Calculated properties

Within r²SCAN, GdScTe2 in R-3m (+0.8% uniaxial strain along [1-100]) is found to have a net magnetic moment of 1.74 μB per atom.
Within SCAN, ZnNiO2 in Cm (remark: not the ground state) is found to have a density of states within about 0.4 eV of the Fermi level of 0.375 states/eV per atom and a largest spin moment on one atom of 1.490 μB.
Within TPSS, TaK2Cl6 in Fm-3m (P = 2 GPa) is found to have a density of states within about 0.2 eV of the Fermi level of 0.704 states/eV per atom.
Within MACE-MPA-0 (machine-learned potential), AlNi in P2_13 is found to have a volume of 12.3 Å³ per atom. When AlNi (Pm-3m) is measured, the volume is 11.96 Å³/atom (diffraction).
HfTiMg2O6 in R3 was studied in GGA-PBEsol, where its calculated band gap equals 3.80 eV.
Within PBE+D3(BJ), Al2B4N5Sb in P3m1 is found to have a volume of 11.3 Å³ per atom.
Within SevenNet-0 (machine-learned potential), NbTiPb2O6 in P4/mmm is found to have a formation energy of -2.15 eV per atom.
Within MACE-MPA-0 (machine-learned potential), Si6CGe5 in P3m1 is found to have a volume of 19.9 Å³ per atom.
Within GGA-PBEsol, Ag5FCl4 in I4/mmm (on the lattice of Ag5FBr4) is found to have a mean electron effective mass of 0.29 electron masses.
RbAlSiO4 in P63 (-3% uniaxial strain along [11-20]) was studied in GGA-PBE, where its volume equals 15.4 Å³ per atom.
Within MACE-MPA-0 (machine-learned potential), NbTaLiNaO6 in R3 is found to have a volume of 11.8 Å³ per atom.
Hf3Ge2 in P4/mbm (+2.4% [110] uniaxial strain) was studied in GGA-PBEsol, where its volume equals 18.5 Å³ per atom.
Within GFN1-xTB (tight binding), Pt5S4 in P2_1/c is found to have a density of states within about 0.4 eV of the Fermi level of 0.437 states/eV per atom, a shear modulus (Hill average) of 41.09 GPa, a Young's modulus (Hill average) of 111.8 GPa, a Poisson's ratio (Hill average) of 0.360, a longitudinal speed of sound in a polycrystal of 4.105 km/s and a transverse speed of sound in a polycrystal of 1.919 km/s.
Ni2PdTiGe4 in Pm was studied in GGA-PBEsol, where its density of states within about 0.2 eV of the Fermi level equals 0.645 states/eV per atom.
MoInCsS4 in F-43m was studied in GGA-PBEsol, where its volume equals 53.4 Å³ per atom.
An isolated sheet of InAgI2 (+0.8% uniaxial strain along the shortest lattice vector) was studied in HSE06@PBE, where its electron affinity equals 3.19 eV.